1. CuAgZnBr4 (P1): r2SCAN meta-GGA length of lattice vector a 5.548 angstrom, cell parameter along the b axis 5.697 angstrom, lattice parameter c 6.201 angstrom, crystallographic density Dx 4.713 g/cc, average nearest-neighbor distance 2.472 angstrom
2. orthorhombic Ca3SiO (Imma), under biaxial strain of -3% in the (010) plane: r2SCAN meta-GGA length of lattice vector a 6.451 angstrom, cell parameter along the b axis 9.534 angstrom, lattice parameter c 6.476 angstrom, crystallographic density Dx 2.740 g/cc, average nearest-neighbor distance 2.464 angstrom, smallest first-neighbour distance of silicon 3.054 angstrom; vs measured: Ca3SiO (Imma): a = 6.668, b = 9.43, c = 6.668 Å (single crystal, 295 K, single-crystal XRD, on the paper's own axes)
3. orthorhombic AgC2N3 (Pnma), under biaxial strain of -3% in the (001) plane: r2SCAN meta-GGA length of lattice vector a 15.56 angstrom, cell parameter along the b axis 3.402 angstrom, lattice parameter c 6.478 angstrom, crystallographic density Dx 3.368 g/cc, average nearest-neighbor distance 1.336 angstrom, smallest first-neighbour distance of silver 2.054 angstrom; vs measured: AgC2N3 (Pnma): a = 16.133, b = 3.612, c = 5.983 Å (diffraction, on the paper's own axes)
4. monoclinic C18H8N4O2 (C2/m), at 2 GPa: HSE06+D3 length of lattice vector a 10.12 angstrom, cell parameter along the b axis 15.71 angstrom, lattice parameter c 3.617 angstrom, crystallographic density Dx 1.809 g/cc, average nearest-neighbor distance 1.198 angstrom, smallest first-neighbour distance of oxygen 1.227 angstrom; vs measured: C18H8N4O2 (C2/m): a = 10.591, b = 16.035, c = 3.802 Å (296 K, X-ray diffraction, on the paper's own axes)
5. C4H7BrINS2 (Cc), at 6 GPa: r²SCAN+D3(BJ) length of lattice vector a 13.94 angstrom, cell parameter along the b axis 5.631 angstrom, lattice parameter c 11.03 angstrom, crystallographic density Dx 3.164 g/cc, average nearest-neighbor distance 1.370 angstrom, smallest first-neighbour distance of hydrogen 1.078 angstrom; vs measured: C4H7BrINS2 (Cc): a = 15.687, b = 5.807, c = 12.675 Å (293 K, X-ray diffraction, on the paper's own axes)
6. rhombohedral CuInSn2O6 (R3), -1.5% [0001] uniaxial strain: r2SCAN meta-GGA length of lattice vector a 5.422 angstrom, lattice parameter c 14.51 angstrom, crystallographic density Dx 6.900 g/cc, average nearest-neighbor distance 2.047 angstrom, smallest first-neighbour distance of tin 2.033 angstrom, maximum first-shell bond length around tin 2.135 angstrom
7. monoclinic LaAlSe2 (Cm), at 1.5 GPa: HSE06 hybrid DFT length of lattice vector a 8.333 angstrom, cell parameter along the b axis 8.390 angstrom, lattice parameter c 5.905 angstrom, crystallographic density Dx 5.572 g/cc, average nearest-neighbor distance 2.615 angstrom, smallest first-neighbour distance of aluminum 2.419 angstrom
8. W2Fe6SiGe3 (I4mm): r2SCAN meta-GGA length of lattice vector a 3.928 angstrom, lattice parameter c 18.25 angstrom, crystallographic density Dx 11.19 g/cc, average nearest-neighbor distance 2.430 angstrom, smallest first-neighbour distance of germanium 2.372 angstrom, maximum first-shell bond length around germanium 2.461 angstrom
9. cubic CH4 (I-43m), at 1 GPa: HSE06+D3 (remark: doubtful: two programs disagree under rVV10) length of lattice vector a 4.309 angstrom
10. orthorhombic WS2F2 (Cmcm): r²SCAN+rVV10 (remark: doubtful: two programs disagree under rev-vdW-DF2) length of lattice vector a 6.802 angstrom, cell parameter along the b axis 7.637 angstrom
11. Zr2Co2Li (Immm), -1% uniaxial strain along [010]: r2SCAN meta-GGA length of lattice vector a 4.100 angstrom, cell parameter along the b axis 5.212 angstrom, lattice parameter c 7.268 angstrom, crystallographic density Dx 6.569 g/cc, average nearest-neighbor distance 2.427 angstrom, smallest first-neighbour distance of zirconium 2.561 angstrom
12. orthorhombic Fe3Ni5 (Cmmm): GGA-PBEsol length of lattice vector a 6.986 angstrom, cell parameter along the b axis 7.018 angstrom, lattice parameter c 3.487 angstrom, crystallographic density Dx 8.955 g/cc, average nearest-neighbor distance 2.464 angstrom